Task: estimate the HSE06@PBE result for trigonal ordered AlP0.5As0.5(11-20) (P3m1, No. 156) (5.9 Å thick).
Answer: electron affinity 4.21 eV

Task: estimate the PW91 result for a Zr_Hf center (next to 5 S and 1 Se) in a sheet of Hf3S4Se2 (sublattice concentration 1/9).
Answer: electron affinity 5.16 eV

Task: estimate the r2SCAN meta-GGA result for an atomically thin sheet of orthorhombic ordered W0.5Mo0.5Te2 (Pmn2_1, No. 31) (1-layer) (remark: doubtful: it includes the strain energy of another functional's geometry).
Answer: formation energy -0.18 eV per atom

Q: What does PET-OMat-S (machine-learned potential) give for monoclinic NiAl5(100) (C2/m, No. 12) (13.3 Å thick)?
A: The surface energy is 0.67 J/m².

Q: What does DFT (PBEsol) give for monoclinic Ta2Nb2As4Sb3P (Cm, No. 8)?
A: The density is 9.035 g/cm³, the mean distance to the nearest neighbour is 2.637 Å, the lattice constant a is 9.688 Å, the lattice constant b is 3.456 Å, the lattice constant c is 13.75 Å and the β of the conventional cell is 96.81 °.

Q: What does DFT (PBEsol) give for orthorhombic Ta3CN2(010) (Ama2, No. 40) (9.0 Å thick)?
A: The mean distance to the nearest neighbour is 2.036 Å, the distance between the film's outermost nuclei is 8.026 Å and the shortest distance between two atoms is 1.951 Å.

Q: What does DFT (PBEsol) give for a Ta_Al^{×} center (site 1 of 6) in orthorhombic Ti2TaNbAl12 (Pmmm, No. 47) (32-atom simulation cell, with respect to the elemental phases)?
A: The formation energy is 0.87 eV.

Task: estimate the DFT (PBE) result for δ-tungsten mononitride.
Answer: volume 10.4 Å³ per atom
In experiments on it, the volume is 10.23 Å³/atom (diffraction).

Task: estimate the MACE-MPA-0 (machine-learned potential) result for FeB-type YNi (Pnma).
Answer: volume 20.3 Å³ per atom
Experimentally, YNi (Pnma) has a volume of 20.34 Å³/atom (diffraction).

Q: What does DFT (PBEsol) give for rhombohedral TiNiSi4 (R-3m, No. 166)?
A: The lattice constant a is 3.642 Å and the lattice constant c is 22.65 Å.

Q: What does r2SCAN meta-GGA give for rhombohedral CuAl(11-20) (R-3m, No. 166) (8.2 Å thick)?
A: The surface energy is 1.32 J/m².

Q: What does r2SCAN meta-GGA give for a neutral N vacancy (next to 3 Ti and 3 Zr) in ZrTiN2 (R-3m) (32-atom cell)?
A: The density of states within about 0.4 eV of the Fermi level is 0.360 states/eV per atom.

Q: What does DFT (PBE) give for orthorhombic La2Ni4SiGe3 (Amm2, No. 38)?
A: The theoretical band gap is 0.00 eV.

Q: What does r2SCAN meta-GGA give for eta-Hf3N2(11-20) (6.4 Å thick)?
A: The mean distance to the nearest neighbour is 2.135 Å, the distance between the film's outermost nuclei is 4.765 Å and the shortest distance between two atoms is 2.040 Å.

Task: estimate the DFT (PBE) result for a (101) film of WSi2 (about 9 Å thick, with Ge for the outermost Si).
Answer: work function 4.80 eV

Q: What does LAK give for a neutral In-on-Ga antisite in InGaAl2O6 (R3) (40-atom cell, from the pure elements) (remark: doubtful: it includes the strain energy of another functional's geometry)?
A: The formation energy is 0.99 eV.